We ran HISS on HgCd5O6 in C2/m, No. 12 and found that its theoretical HISS band gap is 1.09 eV and its theoretical HISS minimum direct gap minus fundamental gap is 0.07 eV.
Measurements on LiGaO2 (Pna21) find a band gap of 5.6 eV (powder, optical band gap). We ran HISS on beta-lithium gallate and found that its theoretical HISS band gap is 6.07 eV and its theoretical HISS minimum direct gap minus fundamental gap is 0.00 eV.
As measured, GaAs (F-43m) has a band gap of 1.42 eV (300 K, bulk). When zinc-blende gallium arsenide in F-43m, No. 216 is calculated with HISS, the theoretical HISS band gap is 1.73 eV and the theoretical HISS minimum direct gap minus fundamental gap is 0.00 eV.
As measured, ZnIn2Se4 (I-4) has a band gap of 1.82 eV (defect chalcopyrite, photoelectric). When defect chalcopyrite zinc indium selenide is calculated with HISS, the theoretical HISS band gap is 2.29 eV and the theoretical HISS minimum direct gap minus fundamental gap is 0.00 eV.
When AlAs (F-43m) is measured, the band gap is 2.15 eV (zincblende, 300 K, indirect, excitonic gap, photoluminescence). When zinc-blende aluminum arsenide in F-43m, No. 216 is calculated with HISS, the theoretical HISS band gap is 2.39 eV and the theoretical HISS minimum direct gap minus fundamental gap is 0.96 eV.
Experimentally, Cd0.5Ca0.5O (alloy, Fm-3m) has an optical gap of 2.83 eV. We ran HISS on CaCdO2 in R-3m, No. 166 and found that its theoretical HISS band gap is 4.27 eV and its theoretical HISS minimum direct gap minus fundamental gap is 0.57 eV.
We ran HISS on ScInSe2 in R-3m, No. 166 and found that its theoretical HISS band gap is 0.58 eV and its theoretical HISS minimum direct gap minus fundamental gap is 1.23 eV.
When In4GeS4 in Pa-3, No. 205 is calculated with HISS, the theoretical HISS band gap is 2.40 eV and the theoretical HISS minimum direct gap minus fundamental gap is 0.00 eV.
When CsTbS2 in P6_3/mmc, No. 194 is calculated with HISS (remark: 4f levels left out), the theoretical HISS band gap is 3.51 eV and the theoretical HISS minimum direct gap minus fundamental gap is 0.65 eV.
In experiments on AgGaS2 (I-42d), the band gap is 2.55 eV (chalcopyrite). When chalcopyrite silver gallium sulfide in I-42d, No. 122 is calculated with HISS, the theoretical HISS band gap is 2.79 eV and the theoretical HISS minimum direct gap minus fundamental gap is 0.00 eV.
Measurements on Cu2ZnSiS4 (α, orthorhombic) find a band gap of 3.25 eV. When wurtzite-kesterite copper zinc silicon sulfide is calculated with HISS, the theoretical HISS band gap is 3.68 eV and the theoretical HISS minimum direct gap minus fundamental gap is 0.00 eV.
Experiment gives SrY2S4 (Pnma) a band gap of 3.1 eV (orthorhombic). When SrY2S4 in Pnma, No. 62 is calculated with HISS, the theoretical HISS band gap is 3.21 eV and the theoretical HISS minimum direct gap minus fundamental gap is 0.00 eV.
When lithium niobate-type zinc metagermanate is calculated with HISS, the theoretical HISS band gap is 4.72 eV and the theoretical HISS minimum direct gap minus fundamental gap is 0.00 eV.
Experiment gives ZnAl2S4 (layered hexagonal) a band gap of 4.36 eV. We ran HISS on zinc thioaluminate (ZnAl2S4) in I-4, No. 82 and found that its theoretical HISS band gap is 4.74 eV and its theoretical HISS minimum direct gap minus fundamental gap is 0.03 eV.
In experiments on TlScS2 (P63/mmc), the band gap is 1.51 eV (optical). We ran HISS on TlScS2 in R-3m, No. 166 and found that its theoretical HISS band gap is 1.45 eV and its theoretical HISS minimum direct gap minus fundamental gap is 1.62 eV.
We ran HISS on HfZr3O8 in P-1, No. 2 and found that its theoretical HISS band gap is 6.12 eV and its theoretical HISS minimum direct gap minus fundamental gap is 0.06 eV.
When Ga2SiSe in I-42d, No. 122 is calculated with HISS, the theoretical HISS band gap is 2.04 eV and the theoretical HISS minimum direct gap minus fundamental gap is 0.18 eV.
We ran HISS on lithium aluminum telluride (LiAlTe2) in I-42d, No. 122 and found that its theoretical HISS band gap is 3.34 eV and its theoretical HISS minimum direct gap minus fundamental gap is 0.00 eV.
When spinel Lu2CdSe4 is calculated with HISS, the theoretical HISS band gap is 1.92 eV and the theoretical HISS minimum direct gap minus fundamental gap is 0.00 eV.
Measurements on BaSnO3 (Pm-3m) find a band gap of 3.0 eV (cubic perovskite, indirect, approximate). We ran HISS on cubic BaSnO3 in Pm-3m and found that its theoretical HISS band gap is 3.60 eV and its theoretical HISS minimum direct gap minus fundamental gap is 0.41 eV.
We ran HISS on Cu2HgSiSeS3 in Cm and found that its theoretical HISS band gap is 1.85 eV and its theoretical HISS minimum direct gap minus fundamental gap is 0.00 eV.
When RbAgO in I4/mmm, No. 139 is calculated with HISS, the theoretical HISS band gap is 3.44 eV and the theoretical HISS minimum direct gap minus fundamental gap is 0.00 eV.
When In4SiS4 in Pa-3 is calculated with HISS, the theoretical HISS band gap is 2.78 eV and the theoretical HISS minimum direct gap minus fundamental gap is 0.00 eV.
In experiments on CuAlS2 (I-42d), the band gap is 3.5 eV (optical absorption and thermoreflectance). We ran HISS on chalcopyrite CuAlS2 in I-42d and found that its theoretical HISS band gap is 3.63 eV and its theoretical HISS minimum direct gap minus fundamental gap is 0.00 eV.
When SiSeS in P2_1/c, No. 14 is calculated with HISS, the theoretical HISS band gap is 4.12 eV and the theoretical HISS minimum direct gap minus fundamental gap is 0.02 eV.
We ran HISS on Be2SnSiAs4 in I-4, No. 82 and found that its theoretical HISS band gap is 1.58 eV and its theoretical HISS minimum direct gap minus fundamental gap is 0.37 eV.
When Al2CTe in I-42d, No. 122 is calculated with HISS, the theoretical HISS band gap is 1.72 eV and the theoretical HISS minimum direct gap minus fundamental gap is 0.00 eV.
We ran HISS on Ca3BeON2 in P4/mmm and found that its theoretical HISS band gap is 2.90 eV and its theoretical HISS minimum direct gap minus fundamental gap is 0.07 eV.
In the lab, Li2ZnSiS4 (orthorhombic) shows a band gap of 3.9 eV. When Li2ZnSiS4 in I-42m is calculated with HISS, the theoretical HISS band gap is 4.54 eV and the theoretical HISS minimum direct gap minus fundamental gap is 0.13 eV.
Experiment gives MgB7 (Imma) a band gap of 1.9 eV (single crystal, UV-vis spectroscopy). When MgB7 in Imma is calculated with HISS, the theoretical HISS band gap is 2.45 eV and the theoretical HISS minimum direct gap minus fundamental gap is 0.29 eV.
Experimentally, ZrSiO4 (I41/amd) has a band gap of 7.1 eV (estimate from synchrotron-excited luminescence spectra). When zirconium silicate (ZrSiO4) in I4_1/amd, No. 141 is calculated with HISS, the theoretical HISS band gap is 7.43 eV and the theoretical HISS minimum direct gap minus fundamental gap is 0.31 eV.
Experiment gives BaIn2Se4 (Fddd) a band gap of 2.62 eV (single crystal, 11 K, optical energy gap). When BaIn2Se4 in Fddd, No. 70 is calculated with HISS, the theoretical HISS band gap is 3.04 eV and the theoretical HISS minimum direct gap minus fundamental gap is 0.00 eV.